compound; symmetry; case; functional; remark; result; expt.
Ag2SnTe3; Imm2; (100) face, film thickness 6.8 Å; DFT (LDA); -; density of states within about 0.2 eV of the Fermi level 0.352 states/eV per atom; -
diamond (C); -; (111) face, slab thickness 8.2 Å, H-passivated; DFT-PBE; -; ionization energy 3.61 eV; -
1T-TiSe2; P-3m1; sheet, 2 layers; DFT (LDA); -; work function 5.62 eV; -
ThCr2Si2-type SrCo2P2; I4/mmm; (101) surface, 10.6 Å film; DFT (LDA); -; density of states within about 0.2 eV of the Fermi level 0.670 states/eV per atom; -
SnGe2SeTe2; P3m1; -; DFT-PBE; -; "lattice constant a 4.234 Å; lattice constant c 10.86 Å; density 5.890 g/cm³; mean distance to the nearest neighbour 2.858 Å; shortest distance between two atoms 2.854 Å"; -
ordered In0.8Al0.2P0.8Sb0.2; Cm; -; DFT-PBEsol; doubtful: the gap is so narrow that the bands may be crossed or inverted; computed smallest direct gap 0.056 eV; -
ordered CdSe0.5Te0.5; R3m; (11-20) face, film thickness 6.7 Å; DFT-PBE; -; computed smallest direct gap 1.474 eV; -
ordered MnSi0.5Ge0.5; P2_1; (100) face, film thickness 9.1 Å; PET-OMat-S (machine-learned potential); -; surface energy 1.44 J/m2; -
ordered Ga0.5Al0.5N; P3m1; (11-20) face, film thickness 9.4 Å; DFT-PBE; -; electron affinity 3.42 eV; -
NiAs2; Fm-3m; (111) surface, 6.7 Å film; DFT-PBEsol; -; "mean distance to the nearest neighbour 2.460 Å; distance between the film's outermost nuclei 4.702 Å; shortest distance between two atoms 2.446 Å"; -
MoNi; P4/mmm; +1.6% biaxial strain in the (001) plane; DFT-PBEsol; -; density of states within about 0.4 eV of the Fermi level 1.011 states/eV per atom; -
MnSnCl6; R3; sheet, thickness of 2 layers; rev-vdW-DF2; doubtful: the reference from which the result counts may be unsound; ionization energy 6.57 eV; -
TlCl; Fm-3m; -; WC; -; computed band gap 2.43 eV; TlCl (Pm-3m): band gap 3.2 eV (single crystal, luminescence excitation spectra)
SnSiC2; P63mc; -; RPBE; -; mean electron mass 0.34 m_e; -
SnSi5C6; P31m; Ge substituting for Si (site 2 of 2), 1 in 15; MACE-MPA-0 (machine-learned potential); -; substitution energy 1.21 eV; -
xenotime YPO4; -; (110) face, film thickness 9.7 Å; PBE0; -; electron affinity 1.73 eV; -
RhCo; R-3m; (11-20) surface, 7.9 Å film; DFT-PBE; -; work function 4.38 eV; -
Ga4As3N; P-43m; neutral arsenic-on-gallium antisite, supercell of 32 atoms; DFT-PBE; doubtful; density of states within about 0.4 eV of the Fermi level 0.070 states/eV per atom; -
GaSe; P63/mmc; (11-20) surface, 9.6 Å film; DFT-PBE; doubtful; density of states within about 0.4 eV of the Fermi level 0.312 states/eV per atom; -
zinc blende ZnSe; F-43m; (110) face, film thickness 8.0 Å; DFT-PBE; -; ionization energy 5.68 eV; ionisation energy 6.82 eV ((110) face)
Zn3PbSn2As2P4; I2_12_12_1; -; DFT-PBE; -; energy of formation -0.13 eV/atom; -
monoclinic GaAlO3; -; (100) face, film thickness 17.7 Å; MACE-MPA-0 (machine-learned potential); -; surface energy 0.63 J/m2; -
CaF2-type NiSi2; -; (110) face, film thickness 5.8 Å; DFT-r2SCAN; -; work function 5.07 eV; NiSi2 (Fm-3m): work function 5.03 eV
zinc-blende InSb; F-43m; (110) surface, 7.0 Å film; DFT-HSE06; -; electron affinity 4.11 eV; electron affinity 4.59 eV (single crystal, (110) face, photoelectric threshold minus gap)